orthorhombic ordered Si0.5Ge0.4Sn0.1 [Imm2], at 4 GPa by PBEsol → volume 21.3 Å³/atom
Mn3Ir4Ga [Pmmm], -2.4% biaxial strain in the (001) plane by LDA (remark: doubtful) → net magnetic moment 0.42 μB/atom
rhombohedral Ba2Lu4O9Sr [R32], at 15 GPa by r2SCAN → volume 14.5 Å³/atom
trigonal Al3Cu5Pt4 [P3m1], on the lattice of Ag4Cu5Al3 by PBEsol → density of states within about 0.4 eV of the Fermi level 0.349 states/eV per atom
monoclinic Ag3AsCd2O6 [C2/m] by vdW-DF3-opt2 (remark: doubtful: the gap is so narrow that the bands may be crossed or inverted) → calculated smallest direct gap 0.078 eV
monoclinic CdFO2Sb [P21/m], -1% uniaxial strain along [010] by SevenNet-l3i5+D3(BJ) (machine-learned potential) → energy relative to the unstrained cell 0.415 meV/atom, uniaxial stress, positive in tension -0.846 GPa
monoclinic PtS8Sn2Ta [P2/m] by rev-vdW-DF2 → volume 21.3 Å³/atom
rhombohedral KNbO3 [R3m], +2% biaxial strain in the (10-10) plane by PBEsol → lattice constant c 7.085 Å, density 4.537 g/cm³, mean distance to the nearest neighbour 2.064 Å, shortest distance from O to its first shell of neighbours 1.873 Å, longest distance from O to its first shell of neighbours 2.221 Å, strain normal to the (10-10) plane -1.262 %; vs experiment: unstrained KNbO3 (distorted perovskite, Amm2): density 4.62 g/cm³
cubic Mo2O7Y2 [Fd-3m], -1% biaxial strain in the (001) plane by MACE-MPA-0 (machine-learned potential) → volume 12.6 Å³/atom; vs experiment: unstrained Mo2O7Y2 (Fd-3m): volume 12.17 Å³/atom (diffraction)
monoclinic ordered Zr0.75Ti0.25CoGe [Pm] by MS1 → density of states within about 0.4 eV of the Fermi level 0.665 states/eV per atom
L10 FeNi, +3.38% shear strain between [001] and [100] by HSE06 → calculated band gap 0.00 eV
NiAs-type platinum monobismuthide by r2SCAN+SOC → formation energy -0.15 eV/atom
trigonal Co2PdPtSn2 [P3m1] by PET-OMat-S (machine-learned potential) → bulk modulus 137 GPa
monoclinic Co3MnNi2 [C2/m] by MEAM (force field) (remark: without LO-TO splitting) → highest zone-center phonon frequency 291 cm-1
orthorhombic Fe3Pt3V2 [Pmmm] by MGGAC (remark: doubtful) → density of states within about 0.2 eV of the Fermi level 0.501 states/eV per atom, spin polarisation near the Fermi level -76.10 %, largest spin moment on one atom 3.089 μB
Cd4Zn2Se5Te [P3m1] by Stillinger-Weber (force field) → volume 26.8 Å³/atom
monoclinic Cl6RbV [C2/m] by r2SCAN → volume 29.1 Å³/atom
rhombohedral AlFe3Mn2S8 [R-3m] by PBEsol → density of states within about 0.4 eV of the Fermi level 0.770 states/eV per atom, spin polarisation near the Fermi level 43.33 %, largest spin moment on one atom 3.525 μB
In3Se [I4/mmm] by HSEsol → volume 25.4 Å³/atom
hexagonal FeIn5Y3 [P-62m] by LDA (remark: not the ground state) → formation energy -0.47 eV/atom
Co4Pt3Ni3 [P3m1] by r2SCAN+rVV10 → density of states within about 0.2 eV of the Fermi level 0.975 states/eV per atom, spin polarisation near the Fermi level -68.81 %, largest spin moment on one atom 2.134 μB
rhombohedral HgKN3O6 [R3] by AM05 → calculated band gap 1.17 eV
tetragonal C9Si2Sn [P-4m2] by r2SCAN → density 4.521 g/cm³, mean distance to the nearest neighbour 1.731 Å, lattice constant a 2.852 Å, lattice constant c 12.78 Å, mean distance from the C site to its 4 nearest neighbours 1.748 Å
hexagonal GeNi3SiTi [P-6m2] by LDA → density of states within about 0.2 eV of the Fermi level 0.690 states/eV per atom
trigonal Hg6S5Se [P31m], on the lattice of Cd6S5Se by vdW-DF-cx → calculated band gap 0.00 eV
rhombohedral N8Sc3Ti5 [R-3m] by PBEsol → volume 9.9 Å³/atom
trigonal InNiPd3Sb [P3m1] by OFR2 → density of states within about 0.2 eV of the Fermi level 0.553 states/eV per atom
rhombohedral AgBiS2 (silver bismuth disulfide) [R-3m] by r2SCAN → lattice constant a 4.026 Å, lattice constant c 19.00 Å, density 7.117 g/cm³, mean distance to the nearest neighbour 2.799 Å; vs experiment: a = 4.07, c = 19.06 Å (β, matildite); AgBiS2 (matildite, P-3m1): density 6.9 g/cm³
LaCuO3 [R-3c], +2% uniaxial strain along [11-20] by BEEF-vdW → density of states within about 0.2 eV of the Fermi level 0.294 states/eV per atom, energy relative to the unstrained cell 2.882 meV/atom, uniaxial stress, positive in tension 2.938 GPa
tetragonal BeCu2GeO4 [I-4] by PBEsol → formation energy -1.36 eV/atom
tetragonal O8STeZn2 [P-4m2] by r2SCAN → mean electron effective mass 0.54 m_e
monoclinic CrCuS3Sr [P21/m], spins parallel by vdW-DF2 → largest spin moment on one atom 2.883 μB